According to MACE-MPA-0 (machine-learned potential), LaTi2Al4 [No. 139] has a modulus of rigidity (Hill average) of 47.04 GPa, a VRH-averaged elastic modulus E of 118.2 GPa, an elastic stiffness constant C11 of 135.2 GPa, an elastic stiffness constant C12 of 65.85 GPa, an elastic stiffness constant C13 of 50.08 GPa and an elastic stiffness constant C33 of 128.5 GPa.
According to MACE-MPA-0 (machine-learned potential), Ga7As4Sb3 [No. 160] has a modulus of rigidity (Hill average) of 26.04 GPa, a VRH-averaged elastic modulus E of 66.58 GPa, an elastic stiffness constant C11 of 91.09 GPa, an elastic stiffness constant C12 of 32.01 GPa, an elastic stiffness constant C13 of 25.41 GPa and an elastic stiffness constant C33 of 103.1 GPa.
According to PET-MAD-S 1.6 (machine-learned potential), Ti3Ru2In3 [No. 189] has a modulus of rigidity (Hill average) of 57.14 GPa, a VRH-averaged elastic modulus E of 148.8 GPa, an elastic stiffness constant C11 of 217.2 GPa, an elastic stiffness constant C12 of 104.3 GPa, an elastic stiffness constant C13 of 70.60 GPa and an elastic stiffness constant C33 of 208.5 GPa.
At the MACE-MPA-0 (machine-learned potential) level, GdSnN [No. 129] shows a modulus of rigidity (Hill average) of 13.18 GPa, a VRH-averaged elastic modulus E of 34.65 GPa, an elastic stiffness constant C11 of 54.47 GPa, an elastic stiffness constant C12 of 37.63 GPa, an elastic stiffness constant C13 of 12.62 GPa and an elastic stiffness constant C33 of 50.75 GPa.
At the MACE-MPA-0 (machine-learned potential) level, La2Zn2I [No. 187] shows a modulus of rigidity (Hill average) of 21.08 GPa, a VRH-averaged elastic modulus E of 54.06 GPa, an elastic stiffness constant C11 of 68.18 GPa, an elastic stiffness constant C12 of 25.65 GPa, an elastic stiffness constant C13 of 30.47 GPa and an elastic stiffness constant C33 of 62.95 GPa.
According to PET-MAD-S 1.6 (machine-learned potential), Cd2Hg2ZnTe5 [No. 8] has a modulus of rigidity (Hill average) of 14.31 GPa, a VRH-averaged elastic modulus E of 38.38 GPa, a VRH Poisson's ratio of 0.341, an aggregate compressional wave velocity VP of 3.017 km/s, a transverse acoustic velocity vT in polycrystalline form of 1.481 km/s and a Debye characteristic temperature from elastic data of 153.1 K.
At the PET-OMat-S (machine-learned potential) level, Al2CS [No. 115] shows a modulus of rigidity (Hill average) of 67.00 GPa, a VRH-averaged elastic modulus E of 167.5 GPa, an elastic stiffness constant C11 of 239.9 GPa, an elastic stiffness constant C12 of 20.93 GPa, an elastic stiffness constant C13 of 75.02 GPa and an elastic stiffness constant C33 of 183.0 GPa.
At the MACE-MPA-0 (machine-learned potential) level, La2Co2PbSi [No. 99] shows a modulus of rigidity (Hill average) of 31.09 GPa, a VRH-averaged elastic modulus E of 79.33 GPa, an elastic stiffness constant C11 of 109.0 GPa, an elastic stiffness constant C12 of 34.69 GPa, an elastic stiffness constant C13 of 37.73 GPa and an elastic stiffness constant C33 of 93.38 GPa.
At the PET-OMat-S+D3(BJ) (machine-learned potential) level, CsBiS2 [No. 160] shows a modulus of rigidity (Hill average) of 19.74 GPa, a VRH-averaged elastic modulus E of 50.75 GPa, an elastic stiffness constant C11 of 62.26 GPa, an elastic stiffness constant C12 of 25.85 GPa, an elastic stiffness constant C13 of 26.14 GPa and an elastic stiffness constant C33 of 75.16 GPa.
According to PET-OMAD-S (machine-learned potential), YCu [No. 221] has a modulus of rigidity (Hill average) of 33.67 GPa, a VRH-averaged elastic modulus E of 87.45 GPa, an elastic stiffness constant C11 of 111.9 GPa, an elastic stiffness constant C12 of 52.62 GPa, an elastic stiffness constant C44 of 36.68 GPa and a largest normal-mode wavenumber at the simulation cell's Brillouin-zone center of 167.6 cm^-1. In the lab, YCu (Pm-3m) shows a C11 of 113.4 GPa (300 K, experiment quoted from Morris et al. 2004), a C12 of 48.4 GPa (300 K, experiment quoted from Morris et al. 2004) and a C44 of 32.3 GPa (300 K, experiment quoted from Morris et al. 2004).
According to PET-OMAD-S (machine-learned potential), SrAgP [P-6m2] has a modulus of rigidity (Hill average) of 33.33 GPa, a VRH-averaged elastic modulus E of 84.15 GPa, an elastic stiffness constant C11 of 134.2 GPa, an elastic stiffness constant C12 of 54.13 GPa, an elastic stiffness constant C13 of 23.58 GPa and an elastic stiffness constant C33 of 84.86 GPa.
According to SevenNet-l3i5 (machine-learned potential), Rb2LiZrOF5 [I4mm] has a modulus of rigidity (Hill average) of 15.36 GPa, a VRH-averaged elastic modulus E of 40.30 GPa, an elastic stiffness constant C11 of 70.43 GPa, an elastic stiffness constant C12 of 17.20 GPa, an elastic stiffness constant C13 of 26.32 GPa and an elastic stiffness constant C33 of 44.75 GPa.
According to MACE-MPA-0 (machine-learned potential), Cu2SnGeP4 [No. 82] has a modulus of rigidity (Hill average) of 24.15 GPa, a VRH-averaged elastic modulus E of 64.45 GPa, an elastic stiffness constant C11 of 81.99 GPa, an elastic stiffness constant C12 of 57.21 GPa, an elastic stiffness constant C13 of 53.66 GPa and an elastic stiffness constant C33 of 92.03 GPa.
At the PET-MAD-S 1.6 (machine-learned potential) level, BaPtGa [No. 187] shows a modulus of rigidity (Hill average) of 21.23 GPa, a VRH-averaged elastic modulus E of 57.11 GPa, an elastic stiffness constant C11 of 110.1 GPa, an elastic stiffness constant C12 of 71.38 GPa, an elastic stiffness constant C13 of 33.18 GPa and an elastic stiffness constant C33 of 79.75 GPa.
According to PET-OMat-S (machine-learned potential), Mg6TaNbN6 [No. 38] has a modulus of rigidity (Hill average) of 46.69 GPa, a VRH-averaged elastic modulus E of 121.9 GPa, a largest normal-mode wavenumber at the simulation cell's Brillouin-zone center of 807.9 cm^-1, a ΔE_mix vs. Cmcm Mg3TaN3 and Cmcm Mg3NbN3 of 0.075 meV/atom, a VRH Poisson's ratio of 0.305 and an aggregate compressional wave velocity VP of 6.079 km/s.
At the PET-MAD-S 1.6 (machine-learned potential) level, HfCu3Se2S2 [Cmm2] shows a modulus of rigidity (Hill average) of 17.94 GPa, a VRH-averaged elastic modulus E of 45.54 GPa, a largest normal-mode wavenumber at the simulation cell's Brillouin-zone center of 376.1 cm^-1, a ΔE_mix vs. P-43m HfCu3S4 and P-43m HfCu3Se4 of -7.935 meV/atom, a VRH Poisson's ratio of 0.269 and an aggregate compressional wave velocity VP of 3.191 km/s.
At the DFT (PBEsol) level, LaInF4 [C2/c] shows a modulus of rigidity (Hill average) of 9.73 GPa, a VRH-averaged elastic modulus E of 21.39 GPa, a VRH Poisson's ratio of 0.100, an aggregate compressional wave velocity VP of 2.240 km/s and a transverse acoustic velocity vT in polycrystalline form of 1.494 km/s.
At the PET-MAD-S 1.6+D3(BJ) (machine-learned potential) level, Mg2PbGeP2As2 [No. 5] shows a modulus of rigidity (Hill average) of 24.45 GPa, a VRH-averaged elastic modulus E of 64.15 GPa, a largest normal-mode wavenumber at the simulation cell's Brillouin-zone center of 361.6 cm^-1, a ΔE_mix vs. I212121 MgGePAs and I212121 MgPbPAs of 6.706 meV/atom, a VRH Poisson's ratio of 0.312 and an aggregate compressional wave velocity VP of 4.483 km/s.
At the DFT (PBEsol) level, NaAlSTe [No. 24] shows a modulus of rigidity (Hill average) of 11.49 GPa, a VRH-averaged elastic modulus E of 30.04 GPa, a largest normal-mode wavenumber at the simulation cell's Brillouin-zone center of 432.4 cm^-1, a VRH Poisson's ratio of 0.308, an aggregate compressional wave velocity VP of 3.561 km/s and a transverse acoustic velocity vT in polycrystalline form of 1.877 km/s.
At the DFT (PBEsol) level, TiAu5 [No. 189] shows a modulus of rigidity (Hill average) of 44.57 GPa, a VRH-averaged elastic modulus E of 123.3 GPa, an elastic stiffness constant C11 of 255.4 GPa, an elastic stiffness constant C12 of 160.4 GPa, an elastic stiffness constant C13 of 124.9 GPa and an elastic stiffness constant C33 of 248.8 GPa.
According to Stillinger-Weber (force field), Cd4SSe2Te [R3m] has a modulus of rigidity (Hill average) of 28.38 GPa, a VRH-averaged elastic modulus E of 71.79 GPa, an elastic stiffness constant C11 of 88.69 GPa, an elastic stiffness constant C12 of 31.55 GPa, an elastic stiffness constant C13 of 30.00 GPa and an elastic stiffness constant C33 of 97.88 GPa.
According to PET-MAD-S 1.6 (machine-learned potential), Sc3ZnAl2 [No. 123] has a modulus of rigidity (Hill average) of 47.38 GPa, a VRH-averaged elastic modulus E of 117.0 GPa, an elastic stiffness constant C11 of 106.1 GPa, an elastic stiffness constant C12 of 54.56 GPa, an elastic stiffness constant C13 of 60.52 GPa and an elastic stiffness constant C33 of 97.69 GPa.
At the DFT (PBEsol) level, K2HgBr3Cl [No. 8] shows a modulus of rigidity (Hill average) of 7.17 GPa, a VRH-averaged elastic modulus E of 19.00 GPa, a largest normal-mode wavenumber at the simulation cell's Brillouin-zone center of 239.7 cm^-1, a VRH Poisson's ratio of 0.324, an aggregate compressional wave velocity VP of 2.590 km/s and a transverse acoustic velocity vT in polycrystalline form of 1.320 km/s.
At the MACE-MPA-0 (machine-learned potential) level, La3RuSb [Pm-3m] shows a modulus of rigidity (Hill average) of 22.45 GPa, a VRH-averaged elastic modulus E of 58.94 GPa, a VRH Poisson's ratio of 0.313, an aggregate compressional wave velocity VP of 3.518 km/s, a transverse acoustic velocity vT in polycrystalline form of 1.837 km/s and a Debye characteristic temperature from elastic data of 192.9 K.
According to PET-OMat-S (machine-learned potential), LaAg2SnGe [No. 107] has a modulus of rigidity (Hill average) of 31.52 GPa, a VRH-averaged elastic modulus E of 82.33 GPa, an elastic stiffness constant C11 of 109.2 GPa, an elastic stiffness constant C12 of 43.80 GPa, an elastic stiffness constant C13 of 57.04 GPa and an elastic stiffness constant C33 of 102.9 GPa.
According to PET-OMAD-S (machine-learned potential), HgZn5S3Te3 [No. 156] has a modulus of rigidity (Hill average) of 22.29 GPa, a VRH-averaged elastic modulus E of 58.87 GPa, an elastic stiffness constant C11 of 81.74 GPa, an elastic stiffness constant C12 of 39.55 GPa, an elastic stiffness constant C13 of 34.93 GPa and an elastic stiffness constant C33 of 113.8 GPa.
At the SevenNet-0+D3(BJ) (machine-learned potential) level, BaRhAsO6 [No. 149] shows a modulus of rigidity (Hill average) of 32.59 GPa, a VRH-averaged elastic modulus E of 87.49 GPa, an elastic stiffness constant C11 of 160.4 GPa, an elastic stiffness constant C12 of 93.69 GPa, an elastic stiffness constant C13 of 58.01 GPa and an elastic stiffness constant C33 of 116.4 GPa.
According to MACE-MPA-0 (machine-learned potential), Sc2HfN3 [No. 71] has a modulus of rigidity (Hill average) of 174.9 GPa, a VRH-averaged elastic modulus E of 417.8 GPa, a VRH Poisson's ratio of 0.194, an aggregate compressional wave velocity VP of 7.835 km/s, a transverse acoustic velocity vT in polycrystalline form of 4.828 km/s and a Debye characteristic temperature from elastic data of 703.6 K.
According to PET-OMAD-S (machine-learned potential), Pb2MgSe3 [No. 164] has a modulus of rigidity (Hill average) of 27.25 GPa, a VRH-averaged elastic modulus E of 69.24 GPa, an elastic stiffness constant C11 of 77.91 GPa, an elastic stiffness constant C12 of 29.05 GPa, an elastic stiffness constant C13 of 38.01 GPa and an elastic stiffness constant C33 of 89.82 GPa.
According to PET-MAD-S 1.6 (machine-learned potential), MgZn2S2Te [No. 44] has a modulus of rigidity (Hill average) of 25.37 GPa, a VRH-averaged elastic modulus E of 66.41 GPa, a VRH Poisson's ratio of 0.309, an aggregate compressional wave velocity VP of 4.743 km/s, a transverse acoustic velocity vT in polycrystalline form of 2.494 km/s and a Debye characteristic temperature from elastic data of 289.7 K.
According to DFT (PBEsol), GaAl3N4 [Cm] has a modulus of rigidity (Hill average) of 116.1 GPa, a VRH-averaged elastic modulus E of 291.6 GPa, a VRH Poisson's ratio of 0.256, a Vickers hardness (empirical model) of 17.53 GPa and an aggregate compressional wave velocity VP of 9.391 km/s.
According to PET-OMat-S (machine-learned potential), ZnFe7N2 [I4/mmm] has a modulus of rigidity (Hill average) of 55.17 GPa, a VRH-averaged elastic modulus E of 149.3 GPa, an elastic stiffness constant C11 of 266.9 GPa, an elastic stiffness constant C12 of 135.5 GPa, an elastic stiffness constant C13 of 127.4 GPa and an elastic stiffness constant C33 of 222.0 GPa.